First-principles data

Compound & Space group & System & Theory & Remark & Result & expt. \\
\hline
stannous oxide (SnO) & P2$_{1}$2$_{1}$2$_{1}$ & (010)-oriented surface, 10.9 Å thick film & EV93 & - & ionization energy 4.4 eV & SnO (P4/nmm): ionisation energy 4.65 eV (film, p-type, measured in air, photoelectron spectroscopy in air) \\
Sc$_{2}$Pt$_{2}$Ga & Immm & (100)-oriented surface, 8.5 Å thick film & optB88-vdW & - & density of states within about 0.2 eV of the Fermi level 0.799 states/eV per atom & - \\
Y$_{2}$Au$_{2}$Zn$_{2}$Hg & C2/m & - & LDA & - & density of states within about 0.4 eV of the Fermi level 0.548 states/eV per atom & - \\
Ba$_{3}$Ag$_{8}$Ga$_{3}$ & P-1 & neutral vacancy on the silver sublattice (next to 4 Ag, 5 Ba and 1 Ga), 28-atom supercell, elemental reference states & GGA-PBEsol & - & defect formation energy 0.5 eV & - \\
Sr5MgSn2O & Cm & - & SevenNet-l3i5 (machine-learned potential) & - & highest zone-centre vibration of the computed cell 379.6 cm⁻¹; energy of mixing from Sr6Sn2O and Mg6Sn2O in the P-3m1 structure -30.95 meV/atom & - \\
cubic STO & Pm-3m & barium on the strontium site, 1-in-8 replacement & r²SCAN & - & lattice constant a 3.918 Å; change in volume per atom 0.860 % & - \\
Sc$_{6}$C$_{2}$Bi$_{3}$ & I4/mmm & (101)-oriented surface, 8.7 Å thick film & r²SCAN+SOC & - & density of states within about 0.2 eV of the Fermi level 0.605 states/eV per atom & - \\
ScPdAg & I4mm & (110)-oriented surface, 9.7 Å thick film & r²SCAN & doubtful & density of states within about 0.2 eV of the Fermi level 0.539 states/eV per atom & - \\
chalcopyrite ZnGeP2 & I-42d & Se substituting for Ge, 6.25% Se & GW (G0W0 from PBEsol) & - & calculated widest gap near the Fermi level 0.944 eV; calculated gap between filled and empty levels 0.944 eV & undoped ZnGeP2 (I-42d): band gap 2.0 eV (single crystal, absorption edge and electroreflectance) \\
Ba$_{2}$LaTaO$_{6}$ & R-3 & magnesium on the barium site, with 12.5% magnesium & HSE & - & calculated widest gap near the Fermi level 5.238 eV; calculated gap between filled and empty levels 5.238 eV & - \\
Ti$_{5}$VGa$_{6}$ & Immm & - & optPBE-vdW & - & density of states within about 0.4 eV of the Fermi level 0.696 states/eV per atom & - \\
B2 VRu & Pm-3m & manganese on the vanadium site, with 6.25% manganese & r²SCAN & doubtful: the cells may differ in a second way, such as a distortion that only some of them made, so their differences needn't come from the stated change & mean distance from the doped site to its 8 nearest neighbours 2.637 Å & - \\
YbMnSb$_{2}$ & P4/nmm & iron on the manganese site, 1-in-8 replacement & GGA-PBEsol & - & substitution energy 0.2 eV & - \\
Sb$_{6}$SeTe$_{8}$ & C2/m & 2D sheet, layer count 1 & HISS & - & mean electron mass 0.12 m_e & - \\
Zr$_{3}$SnN & Cmcm & - & r²SCAN & - & lattice constant a 3.470 Å; lattice constant b 11.79 Å; lattice constant c 8.982 Å & - \\
Ca$_{3}$W$_{2}$N$_{6}$ & I4/mmm & (101)-oriented surface, 3.8 Å thick film & GGA-PBEsol & - & ionization energy 4.8 eV & - \\
Nb$_{2}$Si$_{3}$C$_{5}$ & P3m1 & - & PET-OMAD-S (machine-learned potential) & - & elastic constant C44 43.23 GPa; Poisson's ratio (Hill average) 0.322 & - \\
Cd$_{3}$Zn$_{2}$S$_{3}$Te$_{2}$ & Cm & gallium on the cadmium site (site 3 of 3), 1-in-9 replacement & SOGGA & doubtful: the moment doesn't fit the electron count, so bands are partly filled on this k-mesh & net spin moment of the cell 0.556 μB; largest spin moment on one atom 0.103 μB & - \\
K2PdS2 & Cmc21 & neutral S vacancy (site 1 of 2), 30-atom cell, from the pure elements & HSE & - & defect formation energy 2.7 eV & - \\
SrGeP$_{2}$O$_{8}$ & C2/c & neutral native phosphorus interstitial, 48-site supercell & HSE & - & largest shift of a host atom 1.301 Å & - \\
Ba2Sr3Pd & Immm & (100) surface, 8.8 Å film & r²SCAN+rVV10 & - & density of states within about 0.2 eV of the Fermi level 0.959 states/eV per atom & - \\
Y$_{2}$TaNbSi$_{2}$ & P-4m2 & neutral hydrogen interstitial, 24-atom supercell, elemental reference states & SevenNet-l3i5 (machine-learned potential) & - & defect formation energy -0.7 eV & - \\
In$_{3}$GaN$_{4}$ & R-3m & (11-20)-oriented surface, 4.8 Å thick film & vdW-DF2 & doubtful: it includes the strain energy of another functional's geometry & surface energy 1.0 J/m2 & - \\
MgPbP$_{2}$ & I-42d & - & GGA-PBEsol & - & hole mass (harmonic mean over directions) 0.157 m_e; shear modulus (Hill average) 21.98 GPa; Young's modulus (Hill average) 57.96 GPa; elastic constant C11 70.12 GPa; elastic constant C12 44.26 GPa; elastic constant C13 44.37 GPa & - \\